Simulation summary

Compound	Space group	System	observed	Theory	Remark	Result
BaCaMg	P4/nmm	-	-	HSE06 hybrid DFT	-	formation energy -0.03 eV/atom
ScCo2Sn	Fm-3m	at 15 GPa	ScCo2Sn (Fm-3m) at ambient pressure: ordered moment 0.55 μB (for Co, magnetization at 5 K)	r2SCAN meta-GGA	-	DOS within ~0.2 eV of EF 0.320 states/eV per atom; ⟨vF⟩ 4.955 10⁵ m/s; spin polarization near the Fermi level 66.50 %; maximum spin magnetic moment on a single atom 0.781 μB
KNaTiF6	P312, no. 149	+3% biaxial strain in the (10-10) plane, other dimensions held	-	r2SCAN+D3(BJ)	-	average ε∞ 1.913; mean long-wavelength refractive index 1.383
Hf3PbO8	P-43m	-	-	r2SCANh	-	computed smallest direct gap 3.681 eV
Rh2CuGa	Fm-3m	-	-	DFT (PBEsol)	-	DOS within ~0.2 eV of EF 0.992 states/eV per atom; ⟨vF⟩ 3.474 10⁵ m/s; G_Hill 83.88 GPa; aggregate Young's modulus Y (VRH) 223.3 GPa; elastic stiffness coefficient c11 281.0 GPa; elastic stiffness coefficient c12 190.4 GPa
Ba3Sr4O7	Immm	-	-	r2SCAN+D4	-	mean atomic volume 18.8 Å3/atom
AlGa3AsSb3	Pmm2	-	-	r2SCAN meta-GGA	-	CBM effective mass 0.13 m0
Hf2Ge	I4/mcm, no. 140	-3% biaxial strain in the (001) plane	-	HISS	-	mean atomic volume 18.5 Å3/atom
Y2LuGaN	P4/mmm, no. 123	-	-	PET-MAD-S 1.6 (machine-learned potential)	-	mean atomic volume 20.8 Å3/atom
Cd4In6O12Te	I-43m, no. 217	-	-	r2SCAN meta-GGA	-	mean atomic volume 20.1 Å3/atom
CsVN2	Fd-3m, no. 227	-	-	RPA@r2SCAN	-	formation energy -0.72 eV/atom
Zr2N2Te	P63/mmc	-1% biaxial strain in the (0001) plane	-	HSE06 hybrid DFT	without LO-TO splitting	highest-frequency Γ mode without LO–TO splitting 614 cm^-1